Crystal, Space group, Case, experimental value, Theory, Remark, V/N [Å³/atom]
orthorhombic Mg2HgZnTe4, Pmm2, -, -, HSE06 hybrid DFT, -, 32.9
A15 Ti3Ir, Pm-3n, +3.6% biaxial strain in the (001) plane, unstrained Ti3Ir (Pm-3n): volume = 15.71 Å³/atom (diffraction), DFT (PBEsol), -, 15.5
trigonal ditantalum carbide (Ta2C), P-31m, -, "Ta2C (P-3m1): volume = 13.77 Å³/atom (293 K, diffraction)", TM, -, 13.7
tetragonal MgIrNi2C, P4/mmm, -, -, AM05, -, 11.6
trigonal TlGeSbI6, P312, -, -, HSE06 hybrid DFT, -, 44.5
tetragonal Ag4Sc, I4/m, -, volume = 17.58 Å³/atom (diffraction), optPBE-vdW, -, 18.4
rutile vanadium(IV) oxide, P42/mnm, -, volume = 9.77 Å³/atom (diffraction), SevenNet-0 (machine-learned potential), doubtful: it relaxed to a cell whose proportions differ from the given one's by over 8%, 10.3
trigonal InGa5P6, P31m, -, -, DFT (PBEsol), -, 20.9
Fe4Ga3Ge, P4/mmm, -, -, SevenNet-l3i5 (machine-learned potential), -, 12.2
3C-SiC, F-43m, +1.5% biaxial strain in the (111) plane, unstrained SiC (F-43m): volume = 10.35 Å³/atom (diffraction), GAM, -, 10.5
tetragonal Fe3Co4Ge, P4/mmm, at 4 GPa, -, DFT (PBEsol), -, 10.9
tetragonal IrPtCu, P4/nmm, -, -, r2SCAN meta-GGA, -, 13.7